A two-dimensional (2D) nanosheet of HfSnSe4 (P2/m) (2 layers thick) was studied in r²SCAN, where its work function equals 6.05 eV. rock-salt ZrN(110) surface (Fm-3m) (6.5 Å thick) was studied in rev-vdW-DF2, where its work function equals 3.25 eV. Experimentally, ZrN (Fm-3m) has a work function of 3.9 eV. Ti3Nb(100) surface (I4/mmm) (3.9 Å thick) was studied in PBEsol, where its work function equals 4.21 eV. Within LDA, the (10-10) surface of Mg2PtSi (P63/mmc) (7.4 Å film) is found to have a work function of 3.84 eV. Within r²SCAN, TiSiGe(001) surface (P2/c) (6.0 Å thick) is found to have a work function of 4.74 eV. Within r2SCAN+rVV10, a two-dimensional (2D) nanosheet of NbWS2Se2 (Cm) (1 layer thick) is found to have a work function of 5.81 eV. FeCoNi(100) surface (Imm2) (3.7 Å thick) was studied in PBE, where its work function equals 4.31 eV. Within PBEsol, the (11-20) surface of AgCuAl (P3m1) (4.2 Å film) is found to have a work function of 4.54 eV. A (111) slab of MgAg3 (t ≈ 9 Å, outermost Ag atoms replaced with Cd) was studied in PBEsol, where its work function equals 4.26 eV. Within LDA, Ti2NCl(11-20) surface (P-6m2) (6.0 Å thick) is found to have a work function of 3.28 eV. The (010) surface of PtPdGeSi (P21/m) (3.6 Å film) was studied in PBEsol, where its work function equals 4.76 eV. Within r²SCAN, TiCoNi2Al2(010) surface (Amm2) (8.1 Å thick) is found to have a work function of 4.60 eV. AuIn4(110) surface (Ccce) (11.3 Å thick) was studied in r²SCAN, where its work function equals 4.18 eV. Within PBE, Nb(110) surface (Im-3m) (7.0 Å thick) is found to have a work function of 4.60 eV. Experimentally, the (110) surface of Nb (Im-3m) has a work function of 4.63 eV ((110) face). A two-dimensional (2D) nanosheet of TiSnSSe3 (Pm) (2 layers thick) was studied in r2SCAN+SOC, where its work function equals 5.87 eV. Within PBE, the (001) surface of W2MoSi6 (C222) (19.9 Å film) is found to have a work function of 4.24 eV.